Calculated properties

At the HSE06 level, GeSe₂ in I4̄2d, No. 122 shows a calculated least direct gap of 2.77 eV. When GeSe2 (P21/c) is measured, the band gap is 2.5 eV (crystalline).
According to HSEsol, CdIn₃AsTe₄ in P1, No. 1 has a calculated least direct gap of 1.33 eV, a calculated band gap with spin-orbit coupling of 1.06 eV, a density of 5.84 g/cm³ and an energy above competing phases of 8 meV/atom.
According to r²SCAN, LuZnGaO₄ in R3m, No. 160 has a calculated least direct gap of 2.80 eV.
At the r²SCAN level, Ba5Ga6O14 in Cmc21 shows a calculated least direct gap of 3.59 eV.
According to HSE06, Ni2In-type CaF₂ has a calculated least direct gap of 8.41 eV. Experiment gives CaF2 (fluorite, Fm-3m) a smallest direct gap of 11.7 eV (single crystal, Γ15-Γ1 interband transition, above exciton peak, reflection spectra).
According to HSE06, YIn₃N₄ in Cm, No. 8 has a calculated least direct gap of 1.38 eV.
According to HSE06, Cs₂Bi₈Se₁₃ in P2₁/m, No. 11 has a calculated least direct gap of 1.04 eV.
According to r²SCAN, Cd₄ZnS₅ in R3m, No. 160 has a calculated least direct gap of 1.61 eV.
At the HSE06 level, LiGeSbTe3 in P3m1 shows a calculated least direct gap of 1.20 eV.
According to HSE06, HgZn2Te3 in Cc has a calculated least direct gap of 1.33 eV, a density of 6.39 g/cm³ and an energy above competing phases of 5 meV/atom.
According to HSE06, SrMg₂Bi₂ in P3̄m1, No. 164 has a calculated least direct gap of 1.06 eV.
At the HSE06 level, MgBe2Se3 in Cmc21 shows a calculated least direct gap of 4.43 eV and a calculated band gap with spin-orbit coupling of 4.23 eV.
According to HSE06, CaNbO₄ in P1̄, No. 2 has a calculated least direct gap of 4.79 eV, a calculated band gap with spin-orbit coupling of 4.74 eV, a density of 3.86 g/cm³ and an energy above competing phases of 54 meV/atom.
According to HSE06, Pb₂TiO(AsO₄)₂ in P2₁/c, No. 14 has a calculated least direct gap of 4.13 eV, a density of 6.52 g/cm³ and an energy above competing phases of 9 meV/atom.
According to HSE06, CuAlSnS₄ in Imma, No. 74 has a calculated least direct gap of 1.53 eV.
According to HSE06, TiSn(BO3)2 in R-3 has a calculated least direct gap of 3.23 eV.
At the r²SCAN level, Ba₂Lu₂O₅ in Ima2, No. 46 shows a calculated least direct gap of 2.62 eV.
At the B3LYP level, Y₂ScN₃ in C2/m, No. 12 shows a calculated least direct gap of 2.08 eV, a calculated band gap with spin-orbit coupling of 1.49 eV, a density of 5.31 g/cm³ and an energy above competing phases of 56 meV/atom.
According to HSE06, CdZnGe2As4 in I-4 has a calculated least direct gap of 0.79 eV.
According to r²SCAN, HfO₂ in Pbcn, No. 60 has a calculated least direct gap of 5.32 eV. Experiment gives HfO2 (monoclinic, P21/c) a smallest direct gap of 5.61 eV (powder, 300 K, diffuse reflectance).
At the HSE06 level, In₃CrO₆ in Ia3̄, No. 206 shows a calculated least direct gap of 3.25 eV.
At the HSE06 level, Ag2HgSiSe4 in I-42m shows a calculated least direct gap of 1.00 eV.
According to HSE06+D3, Ga₃SiCN₃ in Pm, No. 6 has a calculated least direct gap of 4.03 eV, a density of 5.61 g/cm³ and an energy above competing phases of 40 meV/atom.
At the HSE06 level, MgSnAsP in I2₁2₁2₁, No. 24 shows a calculated least direct gap of 1.72 eV.